Computed values

LiKHgTe (F4̄3m, No. 216)
functional: MS-B86bl
volume: 31 Å³/atom

Mg₅CdPt₄Au₂ (I4/mmm, No. 139), at 10 GPa
functional: MACE-MPA-0 (machine-learned potential)
volume: 16 Å³/atom

tetragonal PdO, +2% uniaxial strain along [001]
functional: OFR2
volume: 12 Å³/atom
lab value: unstrained PdO (P42/mmc): volume = 12.23 Å³/atom (diffraction)

Bi₂GeO₅ (Cmc2₁, No. 36), +3% biaxial strain in the (001) plane
functional: PBEsol
lowest optical phonon at the zone centre (negative if imaginary): 38.20 cm⁻¹
mean electronic relative permittivity: 5.345
long-wavelength refractive index (mean over directions): 2.312

LuH₂I (R3̄m, No. 166)
functional: rVV10
remark: without LO-TO splitting
highest zone-center phonon: 1190 cm-1

YLuPBiO₈ (I4̄m2, No. 119)
functional: PBEsol
remark: doubtful
hole mass (harmonic mean over directions): 6.116 m_e

orthorhombic CsPbBr₃, -1.2% uniaxial strain along [100]
functional: PBEsol
remark: without LO-TO splitting
highest zone-center phonon: 146 cm-1

InGa₃N₄ (Amm2, No. 38)
functional: r2SCAN
lattice constant a: 3.269 Å
lattice constant b: 6.558 Å
lattice constant c: 9.292 Å
density: 6.336 g/cm³
mean distance to the nearest neighbour: 1.972 Å
shortest distance from In to its first shell of neighbours: 2.094 Å